Computed values

NaTlO2 (space group R-3m) by G0W0 from r2SCAN → calculated E_g^G₀W₀ 1.91 eV
SrBiO3 (space group R3) by r2SCAN → volume 16.4 Å³/atom; vs experimental value: SrBiO3 (P21/c): volume 15.38 Å³/atom (diffraction)
GaTiTaO6 (space group P42nm), (100) surface by r2SCAN → surface energy γ 1.12 J m⁻²
NiMnSc2O6 (space group P21/c), ion: O, by: vacancy, directions: 1 by a learned potential (on structures that it relaxed and DFT didn't) → diffusion barrier of oxygen vacancies along the easiest route, computed with a machine-learning force field (MLFF) 0.98 eV
Er5Ge3N (space group P63/mcm) by r2SCAN → volume 20.8 Å³/atom
Cd7SnSi8As4P12 (space group P1) by r2SCANh → calculated VBM–CBM gap 0.22 eV
half-Heusler YAuSn (space group F-43m) by HSE06 → calculated VBM–CBM gap 0.19 eV
Ba5Rh14B10 (space group Fmmm), (117) surface plane by r2SCAN → surface energy γ 1.17 J m⁻²